Task: estimate the PBE result for orthorhombic CsSnClI₂ [No. 47].
Answer: cell volume per atom 44 Å3/atom

Task: estimate the PBEsol result for tetragonal SrAu₂S₄ [No. 88].
Answer: cell volume per atom 22 Å3/atom

Task: estimate the LDA result for tetragonal ordered Sr₀.₅Ca₀.₅NbO₃ [No. 123].
Answer: cell volume per atom 13 Å3/atom

Task: estimate the PET-OMAD-S+D3(BJ) (machine-learned potential) result for GeSi2N4 [P21/m].
Answer: cell volume per atom 11 Å3/atom

Q: What does PBEsol give for orthorhombic ordered In₀.₅Ga₀.₂₅Al₀.₂₅Sb [No. 25] (ε_biax = -1% in the (001) plane)?
A: The cell volume per atom is 31 Å3/atom.

Task: estimate the PET-OMat-S (machine-learned potential) result for hexagonal NbP [No. 187].
Answer: cell volume per atom 16 Å3/atom

Q: What does vdW-DF give for SiGe [Pmm2] (+2.4% biaxial strain in the (001) plane)?
A: The cell volume per atom is 24 Å3/atom.

Experiment gives Cs3CoBr5 (I4/mcm) a volume of 37.39 Å³/atom (diffraction).
Task: estimate the SevenNet-0 (machine-learned potential) result for tetragonal Cs₃CoBr₅ [No. 140].
Answer: cell volume per atom 42 Å3/atom

Q: What does PBE give for TlYS2 [R-3m]?
A: The cell volume per atom is 27 Å3/atom.

Q: What does SevenNet-0 (machine-learned potential) give for rhombohedral ordered In₀.₅Ga₀.₅P₀.₂₅As₀.₇₅ [No. 160]?
A: The cell volume per atom is 26 Å3/atom.

Q: What does PET-OMat-S (machine-learned potential) give for Hf4Sn2SiGeO16 [Pmmm]?
A: The cell volume per atom is 12 Å3/atom.

As measured, PbSb2O6 (P-31m) has a volume of 14.49 Å³/atom (diffraction).
Task: estimate the RPBE result for PbSb2O6 [P-31m].
Answer: cell volume per atom 16 Å3/atom

Q: What does SevenNet-l3i5 (machine-learned potential) give for AgPbAs [P42/mmc] (at 1.5 GPa)?
A: The cell volume per atom is 28 Å3/atom.

Task: estimate the r2SCAN result for KLaTi2O6 [P4/mmm].
Answer: cell volume per atom 12 Å3/atom

Q: What does rev-vdW-DF2 give for rhombohedral CuBiNH [No. 160]?
A: The cell volume per atom is 14 Å3/atom.

Task: estimate the PBE+D3(BJ) result for hexagonal LiMg [No. 187].
Answer: cell volume per atom 20 Å3/atom